PBE+D3(BJ) gives 1T-SnSe2 [P-3m1] (-1% biaxial strain in the (0001) plane) (remark: without LO-TO splitting) a highest phonon wavenumber at q = 0 (without LO–TO splitting) of 246 cm^-1. GGA-PBEsol predicts that FePI [Pmn21] (+2% uniaxial strain along [010]) (remark: without LO-TO splitting) has a highest phonon wavenumber at q = 0 (without LO–TO splitting) of 398 cm^-1. GGA-PBE predicts that hexagonal HfSiC$_{2}$ [P6$_{3}$mc] (cell parameters taken from TiSiC$_{2}$) (remark: without LO-TO splitting) has a highest phonon wavenumber at q = 0 (without LO–TO splitting) of 930 cm^-1. PET-MAD-S 1.6 (machine-learned potential) gives B2 ruthenium monoaluminide (remark: without LO-TO splitting) a highest phonon wavenumber at q = 0 (without LO–TO splitting) of 320 cm^-1. r²SCAN predicts that wurtzite GaN [P63mc] (+2% biaxial strain in the (0001) plane) (remark: without LO-TO splitting) has a highest phonon wavenumber at q = 0 (without LO–TO splitting) of 681 cm^-1. Measurements on unstrained GaN (P63mc) find a highest zone-centre phonon of 692 cm⁻¹ (300 K, inelastic x-ray scattering). MACE-MPA-0 (machine-learned potential) gives hexagonal LaPt$_{2}$Zn [P6$_{3}$/mmc] (remark: without LO-TO splitting) a highest phonon wavenumber at q = 0 (without LO–TO splitting) of 220 cm^-1. GGA-PBE gives orthorhombic TiO$_{2}$ (titanium(IV) oxide) [Pnma] (remark: without LO-TO splitting) a highest phonon wavenumber at q = 0 (without LO–TO splitting) of 983 cm^-1. As measured, TiO2 (rutile, P42/mnm) has a highest zone-centre phonon of 826 cm⁻¹ (Raman-active B2g mode). PET-OMat-S (machine-learned potential) predicts that CuPt-ordered InGaSb$_{2}$ (+2% [11$\bar{2}$0] uniaxial strain, lateral dimensions fixed) (remark: without LO-TO splitting) has a highest phonon wavenumber at q = 0 (without LO–TO splitting) of 188 cm^-1. GGA-PBEsol gives monoclinic GeSi$_{3}$ [P2/m] (+2.4% equibiaxial strain in (001)) (remark: without LO-TO splitting) a highest phonon wavenumber at q = 0 (without LO–TO splitting) of 480 cm^-1. Experimentally, Si0.75Ge0.25 (diamond-type random alloy, Fd-3m) has a highest zone-centre phonon of 502 cm⁻¹ (film, 300 K, Raman scattering). MACE-MPA-0 (machine-learned potential) predicts that tetragonal HoOs$_{2}$Sn$_{2}$ [I4/mmm] (remark: without LO-TO splitting) has a highest phonon wavenumber at q = 0 (without LO–TO splitting) of 227 cm^-1. revPBE+D3(BJ) predicts that rhombohedral PbSnPSb [R3m] (remark: without LO-TO splitting) has a highest phonon wavenumber at q = 0 (without LO–TO splitting) of 356 cm^-1. PET-OMAD-S (machine-learned potential) gives ZrTaGe2 [Pmmm] (remark: without LO-TO splitting) a highest phonon wavenumber at q = 0 (without LO–TO splitting) of 291 cm^-1. PBE+D3(BJ) predicts that CdCl2-type NiCl2 [R-3m] (-3% biaxial strain in the (0001) plane) (remark: without LO-TO splitting) has a highest phonon wavenumber at q = 0 (without LO–TO splitting) of 267 cm^-1. PET-MAD-S 1.6 (machine-learned potential) gives tetragonal TiTaPtZn [P4mm] (remark: without LO-TO splitting) a highest phonon wavenumber at q = 0 (without LO–TO splitting) of 256 cm^-1. GGA-PBEsol gives tetragonal BAlSb$_{2}$ [P$\bar{4}$m2] (ε_[110] = +2.4%, uniaxial) (remark: without LO-TO splitting) a highest phonon wavenumber at q = 0 (without LO–TO splitting) of 513 cm^-1. SevenNet-l3i5 (machine-learned potential) gives orthorhombic Al$_{4}$P$_{2}$AsSb [Pmm2] (remark: without LO-TO splitting) a highest phonon wavenumber at q = 0 (without LO–TO splitting) of 375 cm^-1.